DFT results

| Crystal | Symmetry | Functional | Result | experimental value |
|---|---|---|---|---|
| cubic Sn₂ClF₃ | #198 | HSE06 hybrid DFT | calculated least direct gap 4.56 eV; calculated band gap with spin-orbit coupling 4.50 eV; calculated least direct gap with spin-orbit coupling 4.50 eV | - |
| Na3Sc2(PO4)3 | Cc | HSE06 hybrid DFT | calculated least direct gap 6.84 eV; calculated band gap with spin-orbit coupling 6.84 eV | - |
| C10H10Br2Cl4CuN2 | C2/c | r2SCAN+rVV10 | calculated least direct gap 1.24 eV | - |
| monoclinic MnGa₂I₂Br₆ | #12 | HSE06 hybrid DFT | calculated least direct gap 3.65 eV; calculated band gap with spin-orbit coupling 3.52 eV | - |
| KPb2SbCl8 | P2/m | HSE06 hybrid DFT | calculated least direct gap 3.51 eV; calculated band gap with spin-orbit coupling 2.61 eV; calculated least direct gap with spin-orbit coupling 3.02 eV | - |
| orthorhombic PdSe₂ | #61 | HSE06 hybrid DFT | calculated least direct gap 1.24 eV; calculated band gap with spin-orbit coupling 0.56 eV; calculated least direct gap with spin-orbit coupling 1.24 eV | band gap = 0.4 eV (orthorhombic, polycrystal, thermal gap, p-type) |
| tetragonal NaCd₂GaTe₄ | #121 | HSE06 hybrid DFT | calculated least direct gap 1.79 eV; calculated band gap with spin-orbit coupling 1.55 eV; calculated least direct gap with spin-orbit coupling 1.55 eV | - |
| hexagonal CdThMo₃O₁₂ | #176 | HSE06 hybrid DFT | calculated least direct gap 5.26 eV; calculated band gap with spin-orbit coupling 5.20 eV; calculated least direct gap with spin-orbit coupling 5.25 eV | - |
| La3Zn3Ge2SbO14 | P321 | GW (G0W0 from r2SCAN) | calculated least direct gap 5.51 eV; quasiparticle weight at valence top 0.78; quasiparticle weight at conduction bottom 0.84; calculated band gap with spin-orbit coupling 5.44 eV; calculated least direct gap with spin-orbit coupling 5.51 eV | - |
| K2SnSe3 | P-1 | HSE06 hybrid DFT | calculated least direct gap 2.61 eV; calculated band gap with spin-orbit coupling 2.55 eV; calculated least direct gap with spin-orbit coupling 2.55 eV | - |
| monoclinic Na₂Li₃TlBr₆ | #12 | HSE06 hybrid DFT | calculated least direct gap 4.44 eV; calculated band gap with spin-orbit coupling 3.43 eV; calculated least direct gap with spin-orbit coupling 4.23 eV | - |
| monoclinic CaMoO₄ | #12 | GW (G0W0 from r2SCAN) | calculated least direct gap 6.89 eV; quasiparticle weight at valence top 0.76; quasiparticle weight at conduction bottom 0.81; calculated band gap with spin-orbit coupling 6.89 eV; calculated least direct gap with spin-orbit coupling 6.89 eV | CaMoO4 (I41/a): band gap = 3.87 eV (powder, optical band gap); CaMoO4 (tetragonal scheelite, I41/a): band gap = 4.5 eV (single crystal, optical absorption) |
| monoclinic RbAuH₄ | #15 | r2SCAN meta-GGA | calculated least direct gap 4.34 eV; calculated band gap with spin-orbit coupling 3.90 eV | - |
| monoclinic Na₄ZnTeO₆ | #5 | HSE06 hybrid DFT | calculated least direct gap 4.11 eV; calculated band gap with spin-orbit coupling 4.05 eV; calculated least direct gap with spin-orbit coupling 4.11 eV | - |
| monoclinic K₂YUTe₄ | #10 | HSE06 hybrid DFT | calculated least direct gap 1.31 eV | - |
| triclinic SnSO₄ | #2 | HSE06 hybrid DFT | calculated least direct gap 5.26 eV; calculated band gap with spin-orbit coupling 4.86 eV; calculated least direct gap with spin-orbit coupling 5.21 eV | - |
| Y3Si2O8Cl | Pnma | HSE06 hybrid DFT | calculated least direct gap 6.48 eV; calculated band gap with spin-orbit coupling 6.32 eV | - |
| beta-Y₂NCl₃ | #12 | HSE06 hybrid DFT | calculated least direct gap 3.76 eV; calculated band gap with spin-orbit coupling 3.10 eV | - |
| Cs2In4O7 | P-31m | r2SCAN meta-GGA | calculated least direct gap 2.19 eV | - |
| monoclinic Sr₂YbTaO₆ | #14 | HSE06 hybrid DFT | calculated least direct gap 5.21 eV | - |
| monoclinic Li₂CuNiO₄ | #15 | HSE06 hybrid DFT | calculated least direct gap 2.41 eV | - |
| orthorhombic RbK₂AgF₄ | #63 | HSE06 hybrid DFT | calculated least direct gap 4.57 eV; calculated band gap with spin-orbit coupling 4.49 eV | - |
| triclinic NaLi₂MnBr₆ | #1 | HSE06 hybrid DFT | calculated least direct gap 1.15 eV | - |
| triclinic C₈H₈O₃ | #2 | HSE06 hybrid DFT | calculated least direct gap 3.71 eV; calculated band gap with spin-orbit coupling 3.63 eV | - |